First-principles data

ordered SnZr$_{0.5}$Ti$_{0.5}$O$_{3}$ (P4/mmm, #123) | SevenNet-0 (machine-learned potential) | lowest optical phonon at the zone centre (negative if imaginary): -248.2 cm⁻¹
HfMoS$_{4}$ (P2/m, #10) | PBE+D3(BJ) | density of states within about 0.2 eV of the Fermi level: 0.562 states/eV per atom
GeSb$_{2}$Se$_{4}$, 2D slab | PBE+D2 (remark: doubtful) | electron affinity: 4.8 eV
Hf2Zr3Ti3N8 (P2/m) | SevenNet-l3i5 (machine-learned potential) | lowest optical phonon at the zone centre (negative if imaginary): 89.44 cm⁻¹
B$_{4}$CoFePt$_{2}$ (Pm, #6), under biaxial strain of +1.6% in the (100) plane | DFT-PBE (remark: doubtful: the average over energy may be far from the value at the Fermi level itself, and can even change the other way) | density of states within about 0.2 eV of the Fermi level: 0.254 states/eV per atom
ordered Na$_{0.5}$Li$_{0.5}$TaO$_{3}$ (R3, #146) | DFT-PBEsol | volume: 12 Å³/atom
indium(II) telluride (Fm$\bar{3}$m, #225), external pressure of 4 GPa | DFT (LDA) | density of states within about 0.2 eV of the Fermi level: 0.408 states/eV per atom
Al$_{2}$BiLaO$_{6}$ (P4/mmm, #123) | DFT-PBE | volume: 11 Å³/atom
AgGaSSe (P3m1, #156) | PET-OMat-S (machine-learned potential) (remark: doubtful: it includes the strain energy of another functional's geometry) | formation energy: -0.1 eV/atom
ordered W$_{0.5}$Mo$_{0.5}$S$_{0.25}$Se$_{1.75}$ (Pm, #6) | DFT (LDA) (remark: doubtful) | mean electron effective mass: 0.53 m_e
Ba$_{2}$NbO$_{6}$Sc (P4/mmm, #123), under biaxial strain of -2% in the (001) plane | DFT-PBEsol (remark: doubtful) | hole mass (harmonic mean over directions): 1.578 m_e
HfSSe (P3m1, #156) | GW (G0W0 from LDA) | computed band gap: 1.1 eV
CdTe$_{3}$Zn$_{2}$ (P3m1, #156), [1$\bar{1}$00] axis strained uniaxially by -2% | PBEsol+D3 | hole mass (harmonic mean over directions): 0.161 m_e
AgAsF$_{4}$ (Cmmm, #65) | HSE06@PBE | computed band gap: 3.0 eV
D022 tantalum trialuminide (I4/mmm, #139), external pressure of 8 GPa | CHGNet 0.3.0 (machine-learned potential) | volume: 15 Å³/atom; vs measured: TaAl3 (I4/mmm) at ambient pressure: volume 15.75 Å³/atom (293 K, diffraction)
NaCsSe (P4/nmm) | DFT-PBEsol | density: 3.531 g/cm³ | mean distance to the nearest neighbour: 2.982 Å | lattice constant a: 5.093 Å | lattice constant c: 8.515 Å | mean distance from the Cs site to its 12 nearest neighbours: 3.776 Å; vs measured: a = 4.99, c = 8.087 Å (diffraction)
In$_{2}$N$_{5}$Sc$_{2}$Y (Cmcm, #63) | DFT (r2SCAN) | density: 6.280 g/cm³ | mean distance to the nearest neighbour: 2.280 Å | lattice constant a: 4.662 Å | lattice constant b: 23.25 Å | lattice constant c: 4.668 Å
Ba3CrAs3 (Cmce) | DFT-PBE | net magnetic moment: 0.4 μB/atom
MoN$_{5}$Ti$_{4}$ (R$\bar{3}$m, #166) | PET-OMAD-S (machine-learned potential) | lowest optical phonon at the zone centre (negative if imaginary): 115.1 cm⁻¹
ordered GaP$_{0.25}$As$_{0.75}$ (Amm2, #38) | SevenNet-0 (machine-learned potential) | bulk modulus: 64 GPa
ordered Ga$_{0.75}$Al$_{0.25}$N (Pm, #6), Pm-ordered, unlike-pair fraction 38% | DFT (r2SCAN) (remark: doubtful: it includes the strain energy of another functional's geometry) | formation energy: -0.9 eV/atom
B2 YZn (Pm-3m) | DFT-PBE | density of states within about 0.2 eV of the Fermi level: 1.125 states/eV per atom | mean Fermi velocity: 3.050 10⁵ m/s
rutile hafnium(IV) oxide, under biaxial strain of -2% in the (001) plane | DFT-PBE | volume: 12 Å³/atom; vs measured: unstrained HfO2 (P21/c): volume 11.53 Å³/atom (diffraction)
AgClInP (P$\bar{6}$m2, #187) | rVV10 | density of states within about 0.2 eV of the Fermi level: 0.528 states/eV per atom | mean Fermi velocity: 5.242 10⁵ m/s